Simulation summary

MACE-MPA-0 (machine-learned potential) run on orthorhombic Ta₂LiNaSe₆ in No. 65 finished: bulk modulus = 63 GPa
GGA-PBEsol run on orthorhombic Cu₂CsCl₃ in No. 63 finished: lowest optical phonon at the zone centre (negative if imaginary) = -32.38 cm⁻¹, mean electronic relative permittivity = 3.452, long-wavelength refractive index (mean over directions) = 1.858
r²SCAN run on MnLi in Pm-3m (remark: not the ground state) finished: density of states within about 0.2 eV of the Fermi level = 0.664 states/eV per atom, mean Fermi velocity = 5.280 10⁵ m/s, spin polarisation near the Fermi level = -47.45 %, largest spin moment on one atom = 4.180 μB
GGA-PBEsol run on AlB3P4 in P-43m, +1.5% uniaxial strain along [111], other dimensions held finished: mean distance to the nearest neighbour = 2.056 Å, shortest distance from P to its first shell of neighbours = 2.029 Å, longest distance from P to its first shell of neighbours = 2.246 Å
GGA-PBEsol run on rhombohedral ZnMgO₂ in No. 160 finished: lowest optical phonon at the zone centre (negative if imaginary) = 115.9 cm⁻¹, mean electronic relative permittivity = 3.867
GGA-PBEsol run on tetragonal Cs₂FCl in No. 127 finished: lowest optical phonon at the zone centre (negative if imaginary) = -25.55 cm⁻¹
GGA-PBEsol run on RuCoNi2 in R-3m finished: net magnetic moment = 0.6 μB per atom
MACE-MPA-0 (machine-learned potential) run on monoclinic RuTaO₄ in No. 14, +3.6% [001] uniaxial strain, lateral dimensions fixed finished: energy relative to the unstrained cell = 15.98 meV/atom, uniaxial stress, positive in tension = 13.15 GPa
r²SCAN run on orthorhombic SnGe₂ in No. 58 finished: density of states within about 0.2 eV of the Fermi level = 0.448 states/eV per atom
HSE06@PBE run on trigonal Ga₄PAs₃ in No. 156, at 3 GPa finished: calculated smallest direct gap = 1.429 eV [observed: Ga4PAs3 (alloy, F-43m): band gap = 1.72 eV (film, photoluminescence)]
r²SCAN run on Ca2In in Pnma, +2% biaxial strain in the (001) plane finished: density of states within about 0.4 eV of the Fermi level = 0.711 states/eV per atom, energy relative to the unstrained cell = 4.310 meV/atom, mean in-plane stress, positive in tension = 1.036 GPa
PBE+D3(BJ) run on cesium tin(IV) iodide double perovskite, uniaxially strained by -1% along [001] finished: energy relative to the unstrained cell = 0.079 meV/atom, uniaxial stress, positive in tension = -0.070 GPa
PW91 run on CoFe3 in P4/mmm finished: net magnetic moment = 2.2 μB per atom [observed: Fe0.75Co0.25 (alloy, Im-3m): saturation moment per atom = 2.45 μB (magnetization)]
HSE run on molybdenum diselenide (MoSe₂), freestanding sheet, uniaxial ΔL/L0 = +0.5% along the in-plane direction orthogonal to a shortest lattice vector finished: calculated band gap = 2.0 eV
LAK run on In3GaN4 in P-43m, +1.5% biaxial strain in the (001) plane finished: energy relative to the unstrained cell = 2.872 meV/atom, mean in-plane stress, positive in tension = 2.314 GPa
Stillinger-Weber (force field) run on monoclinic Zn₃HgSeSTe₂ in No. 8 (remark: without LO-TO splitting) finished: highest zone-center phonon frequency = 404 cm⁻¹
GGA-PBEsol run on Pd2InAl3 in Fmm2, +2% biaxial strain in the (100) plane finished: lattice constant a = 5.304 Å, lattice constant b = 9.065 Å, lattice constant c = 8.645 Å, density = 6.529 g/cm³, mean distance to the nearest neighbour = 2.658 Å, shortest distance from Pd to its first shell of neighbours = 2.619 Å
SevenNet-l3i5 (machine-learned potential) run on rhombohedral Zr₃Hf₂O₁₀ in No. 166, +1% (0001) biaxial strain finished: volume = 11 Å³ per atom
PET-OMat-S (machine-learned potential) run on cubic MgNi₃O₄ in No. 223 (remark: without LO-TO splitting) finished: highest zone-center phonon frequency = 624 cm⁻¹
GGA-PBEsol run on orthorhombic Nb₃HfO₈ in No. 71, -0.8% (001) biaxial strain finished: density of states within about 0.4 eV of the Fermi level = 0.511 states/eV per atom, energy relative to the unstrained cell = 2.626 meV/atom, mean in-plane stress, positive in tension = -4.458 GPa
LDA run on YScB2O6 in R-3 finished: mean electron effective mass = 1.46 electron masses
SevenNet-l3i5 (machine-learned potential) run on cubic TlO₄Cl in No. 216 finished: formation energy = -0.2 eV per atom [observed: TlO4Cl (orthorhombic, Pnma): formation enthalpy = -138 kJ/mol (298 K)]
CHGNet 0.3.0 (machine-learned potential) run on tetragonal Mn₂CaBaO₆ in No. 123 (remark: not the ground state) finished: lowest optical phonon at the zone centre (negative if imaginary) = -96.87 cm⁻¹
PET-OMat-S (machine-learned potential) run on FeSi-type OsSi in P213 finished: volume = 14 Å³ per atom [observed: volume = 13.22 Å³/atom (diffraction)]